Computed values

Compound & Symmetry & experiment & Functional & Volume [Å³/atom] \\
\hline
V3Mo & Cmcm & - & GGA-PBEsol & 13.5 \\
Pb$_{2}$Cd$_{6}$Se$_{4}$TeS$_{3}$ & Fmm2, orthorhombic & - & PET-OMat-S (machine-learned potential) & 31.7 \\
Co$_{4}$NiCu$_{2}$ & C2/m, monoclinic & - & PET-OMat-S (machine-learned potential) & 11.1 \\
rutile CrO$_{2}$ & P4$_{2}$/mnm, tetragonal & volume 9.50 Å³/atom (diffraction) & GGA-PBEsol & 9.3 \\
Ni$_{5}$AlS$_{2}$ & I4/mmm, tetragonal & - & r²SCAN+rVV10 & 13.3 \\
CsNa$_{2}$H$_{2}$F & Immm, orthorhombic & - & r²SCAN+rVV10 & 18.2 \\
Ir2Pd3 & R-3m & - & r²SCAN & 14.6 \\
Zr3TiNi4In2Sb2 & C2 & - & PET-OMat-S (machine-learned potential) & 18.9 \\
Co$_{7}$Cu$_{2}$Ag & Amm2, orthorhombic & - & PET-OMat-S (machine-learned potential) & 11.8 \\
BaSr$_{3}$Sn$_{2}$Te$_{6}$ & P1, triclinic & - & GGA-PBEsol & 36.0 \\
Mg5ZnSc3As6 & R3 & - & r²SCAN & 20.7 \\
TaPt$_{2}$ & Cmcm, orthorhombic & volume 15.90 Å³/atom (diffraction) & PET-MAD-S 1.6 (machine-learned potential) & 16.1 \\